DFT results

We ran r²SCAN on MgNiAl5 (P2/m) and found that its cell volume per atom is 16.1 Å³/atom.

We ran r²SCAN on BaRh2Ge2As4 (P-3m1) and found that its magnetization M is 0.00 μB/atom.

When Ni2TeS (P1) is calculated with r2SCAN+rVV10, the magnetization M is 0.00 μB/atom.

When Cr4CH3 (Pm-3m) is calculated with r²SCAN, the K0 is 187 GPa.

When TiGe (Pnma) is calculated with r²SCAN, the enthalpy of formation is -0.63 eV atom⁻¹.

When V3MnC2 (11-1) (Pc) is calculated with r²SCAN, the specific surface energy is 2.56 J/m2.

We ran r2SCAN+rVV10 on rhombohedral BiAlO3 and found that its magnetization M is 0.00 μB/atom.

We ran r2SCAN+rVV10 on AgCuF3 (Pnma) and found that its maximum local magnetic moment is 0.74 μB, its magnetic polarization J is 0.00 T and its energy gain of the FM state over the most stable alternative spin configuration is -32.7 meV per magnetic atom.

When V2SiSe5 (P21/m) is calculated with r2SCAN+rVV10, the cell volume per atom is 21.9 Å³/atom.

When AgSc2O2(PO4) (P42/mcm) is calculated with r2SCAN+rVV10, the ρ is 4.53 g/cm3, the E_hull (compound itself excluded from the hull) is 228 meV/atom and the atomization energy per atom is 5.94 eV atom⁻¹.

We ran r2SCAN+rVV10 on BiSbF (P21/m) and found that its magnetization M is 0.00 μB/atom.

When TaMn2Fe6 (112) (I41/amd) is calculated with r²SCAN, the E_vac − EF is 4.11 eV.

When LiCrO2 (C2/c) is calculated with r2SCAN+U, the K0 is 156 GPa. As measured, LiCrO2 (R-3m) has a bulk modulus of 161 GPa (powder, 300 K, synchrotron X-ray diffraction in a diamond anvil cell with neon).

When D03 Fe3Co is calculated with r²SCAN, the maximum local magnetic moment is 2.87 μB, the magnetic polarization J is 2.48 T, the abs((N_↑ − N_↓)/(N_↑ + N_↓)) at EF is 21 % and the energy gain of the FM state over the most stable alternative spin configuration is 290 meV per magnetic atom. As measured, Fe3Co (phase not stated) has a saturation magnetisation of 2.504 T (298 K).

When BiAuSc2O6 (Ibca) is calculated with r2SCAN+rVV10, the ρ is 7.36 g/cm3, the E_hull (compound itself excluded from the hull) is 82 meV/atom and the atomization energy per atom is 5.47 eV atom⁻¹.

We ran r2SCAN+U+rVV10 on CoInTeO5 (Pc) and found that its cell volume per atom is 11.9 Å³/atom.